Formula & Space group & Functional & Remark & K$_0$ [GPa] & expt. \\
\hline
In$_3$PAs$_2$ & Imm2 & PET-OMAD-S (machine-learned potential) & - & 56 & - \\
Mg$_2$Mn$_2$N & P4/mmm & PET-OMat-S (machine-learned potential) & not the ground state & 65 & - \\
Al$_5$GaN$_6$ & P31m & PET-OMat-S (machine-learned potential) & - & 189 & - \\
FeCr$_2$Te$_4$ & Fd$\bar{3}$m & MACE-MPA-0 (machine-learned potential) & - & 42 & - \\
HfWO$_4$ & I$\bar{4}$m2 & PET-OMat-S (machine-learned potential) & doubtful: it relaxed to a cell whose proportions differ from the given one's by over 8% & 176 & - \\
CoCu & P$\bar{6}$m2 & MEAM (force field) & - & 197 & - \\
rhombohedral GeSe & R3m & DFT-LDA & - & 54 & GeSe (Pnma): bulk modulus 37.9 GPa \\
Cd$_2$Au & I4/mcm & MACE-MPA-0 (machine-learned potential) & doubtful: the cell is unstable against strain in DFT & 61 & - \\